According to r2SCAN+rVV10, CuBeI3 (C2221) has a net magnetic moment of 0.00 μB/atom.

At the r2SCAN level, K2CoMnS4 (P2/m) shows a net magnetic moment of 0.00 μB/atom.

According to r2SCAN+U, Ba3MnTc2O9 (R-3m) has a net magnetic moment of 0.00 μB/atom.

At the r2SCAN level, RbAg(CN)2 (I4/mcm) shows a net magnetic moment of 0.00 μB/atom.

At the r2SCAN+U+rVV10 level, CsFeO2 (Pna21) shows a net magnetic moment of 0.00 μB/atom.

At the r2SCAN+U+rVV10 level, beta-NaFeO2 shows a net magnetic moment of 0.00 μB/atom. In experiments on NaFeO2 (R-3m), the saturation moment per atom is 1.25 μB (in a saturating field, pulsed-field magnetization to 25 T).

At the r2SCAN level, MgReO3 (R3c) shows a net magnetic moment of 0.00 μB/atom.

According to rev-vdW-DF2, BeIn2Te4 (I-4) has a net magnetic moment of 0.00 μB/atom.

According to r2SCAN+U, K2NaTiF6 (Immm) (remark: the magnetic order is undecided) has a net magnetic moment of 0.10 μB/atom.

According to PBE, PbBe3O4 (P-62c) has a net magnetic moment of 0.00 μB/atom.

According to r2SCAN, Y2Co8Ni9 (R-3m) has a net magnetic moment of 0.97 μB/atom.

According to PBE, RbTaB2O6 (Pmn21) has a net magnetic moment of 0.00 μB/atom.